PtTe (P-6m2) by DFT (PBEsol) => ρ 12.16 g cm⁻³, mean nearest-neighbour (NN) spacing 2.804 Å, a 4.018 Å, length of lattice vector c 3.151 Å, average distance from the Pt site to its 6 nearest neighbors 2.804 Å
Ru2AlSi (P4/mmm), periodic 2/2 multilayer by DFT (PBEsol) => ρ 8.402 g cm⁻³, mean nearest-neighbour (NN) spacing 2.510 Å, a 2.932 Å, length of lattice vector c 11.82 Å, avg. distance from Al to its 8 NNs 2.582 Å, avg. distance from Si to its 8 NNs 2.513 Å
defect chalcopyrite CdGa2Te4 by DFT (PBEsol) => ρ 5.763 g cm⁻³, mean nearest-neighbour (NN) spacing 2.659 Å, a 6.103 Å, length of lattice vector c 11.79 Å, average distance from the Te site to its 3 nearest neighbors 2.696 Å [measured: density 5.63 g/cm³ (defect chalcopyrite, 298 K), a = 6.081, c = 11.79 Å]
MoW3 (Fm-3m) by DFT (PBEsol) => ρ 17.20 g cm⁻³, mean nearest-neighbour (NN) spacing 2.728 Å, a 6.300 Å, avg. distance from Mo to its 8 NNs 2.728 Å, avg. distance from W to its 8 NNs 2.728 Å
CsCl-type RhY by DFT (PBEsol) => ρ 8.224 g cm⁻³, mean nearest-neighbour (NN) spacing 2.930 Å, a 3.383 Å, average distance from the Y site to its 8 nearest neighbors 2.930 Å [measured: a = 3.41 Å (CsCl type, 298 K)]
YAg (Pm-3m) by DFT (PBEsol) => ρ 7.103 g cm⁻³, mean nearest-neighbour (NN) spacing 3.103 Å, a 3.583 Å, average distance from the Ag site to its 8 nearest neighbors 3.103 Å [measured: a = 3.62 Å (CsCl type, 298 K)]
InAl2P2As (P3m1) by DFT (PBEsol) => ρ 3.702 g cm⁻³, mean nearest-neighbour (NN) spacing 2.418 Å, a 4.012 Å, length of lattice vector c 9.835 Å, average distance from the Al site to its 4 nearest neighbors 2.432 Å
TaTiC2 (P-6m2) by r2SCAN meta-GGA => ρ 8.360 g cm⁻³, mean nearest-neighbour (NN) spacing 2.110 Å, a 3.654 Å, length of lattice vector c 4.343 Å, average distance from the Ti site to its 5 nearest neighbors 2.134 Å
beta-HGaO2 by DFT (PBEsol) => ρ 5.456 g cm⁻³, mean nearest-neighbour (NN) spacing 1.381 Å, a 2.970 Å, b-axis lattice constant 4.296 Å, length of lattice vector c 4.901 Å, average distance from the Ga site to its 6 nearest neighbors 2.004 Å [measured: HGaO2 (orthorhombic, Pnma): density 5.23 g/cm³ (298 K)]
RuPd3 (Pm-3m) by DFT (PBEsol) => ρ 12.29 g cm⁻³, mean nearest-neighbour (NN) spacing 2.718 Å, a 3.844 Å, avg. distance from Pd to its 12 NNs 2.718 Å, avg. distance from Ru to its 12 NNs 2.718 Å
La3YAs4 (Pm-3m) by DFT (PBEsol) => ρ 6.103 g cm⁻³, mean nearest-neighbour (NN) spacing 3.014 Å, a 6.029 Å, avg. distance from Y to its 6 NNs 3.014 Å, avg. distance from La to its 6 NNs 3.014 Å
Ti2MoAl5 (P4/mmm) by DFT (PBEsol) => ρ 4.425 g cm⁻³, mean nearest-neighbour (NN) spacing 2.737 Å, a 3.871 Å, length of lattice vector c 8.178 Å, average distance from the Mo site to its 12 nearest neighbors 2.776 Å
Sc4AsP3 (Pm-3m) by DFT (PBEsol) => ρ 3.900 g cm⁻³, mean nearest-neighbour (NN) spacing 2.645 Å, a 5.290 Å, avg. distance from As to its 6 NNs 2.645 Å, avg. distance from P to its 6 NNs 2.645 Å
NaLiS (F-43m) by DFT (PBEsol) => ρ 1.768 g cm⁻³, mean nearest-neighbour (NN) spacing 2.664 Å, avg. distance from Li to its 4 NNs 2.664 Å, avg. distance from Na to its 4 NNs 2.664 Å
PtCu2Al (Fm-3m) by r2SCAN meta-GGA => ρ 11.07 g cm⁻³, mean nearest-neighbour (NN) spacing 2.572 Å, a 5.939 Å, average distance from the Pt site to its 8 nearest neighbors 2.572 Å
ZnSe, under uniaxial strain of -2% in the [001] direction by DFT (PBEsol) => ρ 5.377 g cm⁻³, mean nearest-neighbour (NN) spacing 2.438 Å, shortest Zn nearest-neighbour distance 2.438 Å, largest Zn–ligand distance in the first coordination shell 2.438 Å, mean strain normal to the load axis 0.762 % [measured: unstrained ZnSe (F-43m): density 5.26 g/cm³ (300 K)]
hcp Sc (P6_3/mmc) by r2SCAN meta-GGA => ρ 2.989 g cm⁻³, mean nearest-neighbour (NN) spacing 3.232 Å, a 3.332 Å, length of lattice vector c 5.195 Å, average distance from the Sc site to its 12 nearest neighbors 3.282 Å [measured: density 2.99 g/cm³ (α, 293 K), a = 3.308, c = 5.268 Å (alpha, hcp, 298 K)]
Ta2Nb3 (R-3m) by DFT (PBEsol) => ρ 12.11 g cm⁻³, mean nearest-neighbour (NN) spacing 2.803 Å, a 4.635 Å, length of lattice vector c 14.16 Å, average distance from the Nb site to its 8 nearest neighbors 2.827 Å
MgZn2S2Te (P3m1) by DFT (PBEsol) => ρ 4.144 g cm⁻³, mean nearest-neighbour (NN) spacing 2.412 Å, a 4.038 Å, length of lattice vector c 9.840 Å, average distance from the Mg site to its 4 nearest neighbors 2.450 Å
In (I4/mmm), at 1 GPa by DFT (PBEsol) => ρ 7.610 g cm⁻³, ΔV/V_0 -2.121 % [measured: In (distorted ccp, I4/mmm) at ambient pressure: density 7.31 g/cm³]
CdHgTe2 (P-4m2) by DFT (PBEsol) => ρ 6.850 g cm⁻³, mean nearest-neighbour (NN) spacing 2.815 Å, avg. distance from Cd to its 4 NNs 2.813 Å, avg. distance from Hg to its 4 NNs 2.822 Å
BGaAs2 (P-4m2) by DFT (PBEsol) => ρ 5.363 g cm⁻³, mean nearest-neighbour (NN) spacing 2.210 Å, a 3.650 Å, length of lattice vector c 5.354 Å, average distance from the B site to its 4 nearest neighbors 2.151 Å
Ta3TiC4 (I4/mmm) by DFT (PBEsol) => ρ 12.39 g cm⁻³, mean nearest-neighbour (NN) spacing 2.194 Å, a 4.408 Å, length of lattice vector c 8.813 Å, average distance from the Ti site to its 6 nearest neighbors 2.195 Å
TaWAl6 (Cmmm) by DFT (PBEsol) => ρ 7.187 g cm⁻³, mean nearest-neighbour (NN) spacing 2.693 Å, a 5.388 Å, b-axis lattice constant 8.375 Å, length of lattice vector c 5.394 Å, average distance from the Ta site to its 12 nearest neighbors 2.787 Å
beta-BeO by DFT (PBEsol) => ρ 2.905 g cm⁻³, mean nearest-neighbour (NN) spacing 1.618 Å, a 4.611 Å, length of lattice vector c 2.690 Å, minimum pair distance r_min around Be sites 1.618 Å [measured: density 2.69 g/cm³ (beta, tetragonal), a = 4.75, c = 2.74 Å (β, high-temperature phase, prepared at 2100 C, X-ray diffraction)]
BaPd2P2 (I4/mmm) by DFT (PBEsol) => ρ 7.477 g cm⁻³, mean nearest-neighbour (NN) spacing 2.587 Å, a 4.322 Å, average distance from the Ba site to its 16 nearest neighbors 3.268 Å
body-centered cubic K, -1.6% isotropic strain within the (110) plane by DFT (PBEsol) => ρ 0.932 g cm⁻³, mean nearest-neighbour (NN) spacing 4.446 Å, shortest K nearest-neighbour distance 4.446 Å, largest K–ligand distance in the first coordination shell 4.535 Å, relative change in the (110) interplanar spacing 1.334 % [measured: unstrained K (Im-3m): density 860 kg/m³ (at STP)]
MgCdSe2 (P3m1) by DFT (PBEsol) => ρ 4.495 g cm⁻³, mean nearest-neighbour (NN) spacing 2.593 Å, a 4.266 Å, length of lattice vector c 6.907 Å, average distance from the Cd site to its 4 nearest neighbors 2.631 Å
TaWN (P3m1) by DFT (PBEsol) => ρ 16.60 g cm⁻³, mean nearest-neighbour (NN) spacing 2.128 Å, a 3.040 Å, length of lattice vector c 4.733 Å, average distance from the Ta site to its 3 nearest neighbors 2.157 Å
delafossite AgRhO2 (R-3m) by DFT (PBEsol) => ρ 8.067 g cm⁻³, mean nearest-neighbour (NN) spacing 2.044 Å, a 3.054 Å, length of lattice vector c 18.56 Å, average distance from the Ag site to its 2 nearest neighbors 2.092 Å [measured: a = 3.069, c = 18.591 Å (powder X-ray diffraction)]
half-Heusler HfPtGe, -1% isotropic strain within the (110) plane by DFT (PBEsol) => ρ 13.12 g cm⁻³, mean nearest-neighbour (NN) spacing 2.626 Å, shortest Hf nearest-neighbour distance 2.630 Å, largest Hf–ligand distance in the first coordination shell 2.644 Å, relative change in the (110) interplanar spacing 0.880 %
Hf3ScN4 (Pm-3m) by DFT (PBEsol) => ρ 11.75 g cm⁻³, mean nearest-neighbour (NN) spacing 2.240 Å, a 4.481 Å, avg. distance from Hf to its 6 NNs 2.240 Å, avg. distance from Sc to its 6 NNs 2.240 Å